Computed values

EAM (force field) run on PdAg3 (Pmmn), (100) surface, 7.0 Å film finished: surface energy = 1.03 J/m2
HSE06 run on titania(B) (C2/m, no. 12) finished: lattice constant a = 12.17 Å, lattice constant b = 3.724 Å, lattice constant c = 6.538 Å, density = 3.746 g/cm³, mean distance to the nearest neighbour = 1.844 Å, β of the conventional cell = 107.0 °; vs experiment: a = 12.179, b = 3.741, c = 6.525 Å (powder, diffraction, on the paper's own axes), density 3.73 g/cm³ (TiO2(B), monoclinic)
PBEsol run on tetragonal TiWMo2Si8 (P4/mmm, no. 123), V(W)^{×} center, supercell of 48 atoms finished: density of states within about 0.4 eV of the Fermi level = 0.275 states/eV per atom
PBEsol run on tetragonal Sc3Co2Pd (P4/mmm, no. 123), Co(Pd)^{×} center, supercell of 24 atoms finished: density of states within about 0.4 eV of the Fermi level = 0.550 states/eV per atom, spin polarisation near the Fermi level = 12.90 %, net spin moment of the cell = 3.088 μB, largest spin moment on one atom = 0.613 μB
PBEsol run on monoclinic Ni2Cu(001) (C2/c, no. 15), 4.0 Å thick film finished: surface energy = 2.01 J/m2
vdW-DF-cx run on zircon-type lutetium orthovanadate, P(O) center, with 12.5% phosphorus finished: net spin moment of the cell = 1 μB, largest spin moment on one atom = 0.669 μB
HSE06 run on monoclinic Ba2BiSbO6 (C2/m, no. 12), Zn(Bi) center, 1/4 substitution (remark: doubtful: it includes the strain energy of another functional's geometry) finished: substitution energy = 0.42 eV
HSE06 run on tetragonal Sr2MgZnBi4(100) (I-4m2, no. 119), 4.5 Å thick film finished: electron affinity = 3.42 eV
PET-OMat-S (machine-learned potential) run on orthorhombic ordered PbS0.5Te0.5 (Pmc21, no. 26), Ga(Pb) center (6-fold site), 1/16 substitution finished: substitution energy = 0.46 eV
MACE-MPA-0 (machine-learned potential) run on AgCu2 (I4/mmm), (110) surface, 9.6 Å film finished: surface energy = 1.04 J/m2
PBEsol run on tetragonal VWO4 (I41md, no. 109) finished: density of states within about 0.4 eV of the Fermi level = 0.404 states/eV per atom, energy of mixing from VO2 and WO2 in the P42/mnm structure = -47.23 meV/atom
r2SCAN+SOC run on SrGeN2 (P21/c), (001) surface, 7.9 Å film (remark: doubtful: it includes the strain energy of another functional's geometry) finished: surface energy = 1.28 J/m2
r2SCAN run on rhombohedral BC2V6 (R-3, no. 148) finished: density of states within about 0.4 eV of the Fermi level = 0.667 states/eV per atom, energy of mixing from CV2 and BV2 in the P-3m1 structure = 2.402 meV/atom
r2SCAN run on MgHfNi2Bi2 (Fdd2), neutral Hf interstitial, 24-atom cell (remark: doubtful: the moment doesn't fit the electron count, so bands are partly filled on this k-mesh) finished: computed gap between filled and empty levels = 0.000 eV
MS-PBEl run on Zr5Al3 (I4/mcm) finished: computed band gap = 0.00 eV
PBEsol run on rhombohedral polonium finished: lattice constant a = 4.773 Å, lattice constant c = 5.414 Å; vs experiment: a = 5.09, c = 4.93 Å (R-3m, above 348 K, hexagonal axes)